* Gd4CoPb8 (space group Pmm2): PBE+U average volume per atom 28.1 A^3/atom
* titania-B: CHGNet 0.3.0 (machine-learned potential) average volume per atom 12.2 A^3/atom; vs measured: TiO2 (P42/mnm): volume 10.38 Å³/atom (diffraction)
* LaTi2NbO7 (space group Cmcm): MACE-MPA-0 (machine-learned potential) average volume per atom 12.7 A^3/atom
* NaCl-type aluminium phosphide: GGA-PBEsol average volume per atom 16.0 A^3/atom